{"compound": "orthorhombic LuGaYN3", "space_group": "Imm2, no. 44", "system": "at a pressure of 9 GPa", "method": "GGA-PBE", "orientationally averaged effective hole mass (harmonic average) [m₀]": 0.534}
{"compound": "calcite-type CdCO3", "system": "under biaxial strain of +4.5% in the (0001) plane", "method": "GGA-PBEsol", "ε_s": 10.9}
{"compound": "tetragonal MnFeCo6", "space_group": "P4/mmm, no. 123", "method": "PET-OMat-S (machine-learned potential)", "compression modulus [GPa]": 98}
{"compound": "tetragonal FeTe", "space_group": "P4/nmm", "method": "rVV10", "remark": "doubtful: the cells may be in different spin or electronic states, so their differences needn't come from the stated change", "average volume per atom [Å3/atom]": 22.3, "observed": "FeTe (P63/mmc): volume 17.67 Å³/atom (diffraction)"}
{"compound": "Fe2GaSb", "space_group": "P21", "method": "GGA-PBEsol", "net magnetic moment μ [μ_B/atom]": 0.61}
{"compound": "tetragonal YSc2Ga2N5", "space_group": "I4mm, no. 107", "method": "LDA", "formation energy from the elements [eV per atom]": -1.35}
{"compound": "rhombohedral IrNiSi4", "space_group": "R-3m, no. 166", "method": "GGA-PBEsol", "average volume per atom [Å3/atom]": 14.2}
{"compound": "tetragonal CaMnAsBi", "space_group": "I4/mmm, no. 139", "system": "under biaxial strain of +1.5% in the (001) plane", "method": "r²SCAN", "net magnetic moment μ [μ_B/atom]": 0.00}
{"compound": "tetragonal Pb2SeTe", "space_group": "P4/mmm, no. 123", "method": "GGA-PBE", "average volume per atom [Å3/atom]": 32.9}
{"compound": "InGaTe2", "system": "ultrathin sheet", "method": "PBE0@PBE", "theoretical energy band gap [eV]": 2.59}
{"compound": "NaLaHf2Se6", "space_group": "Amm2", "method": "GGA-PBE", "orientationally averaged effective hole mass (harmonic average) [m₀]": 0.619}
{"compound": "cubic NaTaO3", "space_group": "Pm-3m", "system": "+2% biaxial strain in the (001) plane", "method": "GW (G0W0 from PBE)", "theoretical energy band gap [eV]": 3.41, "observed": "unstrained NaTaO3 (phase not stated): band gap 4.0 eV (powder, NiO-loaded photocatalyst)"}
{"compound": "cubic CaZrO3", "method": "WC", "average volume per atom [Å3/atom]": 13.7, "observed": "volume 12.99 Å³/atom (diffraction)"}
{"compound": "tetragonal NaLaHf2O6", "space_group": "P4/mmm, no. 123", "method": "GGA-PBE", "remark": "doubtful", "conduction-band effective mass [m₀]": 1.30}
{"compound": "monoclinic PbSi5C6", "space_group": "Cm, no. 8", "method": "GFN1-xTB (tight binding)", "conduction-band effective mass [m₀]": 0.40}
{"compound": "Ge4S7Se", "space_group": "R3m", "method": "B3LYP", "theoretical energy band gap [eV]": 1.22}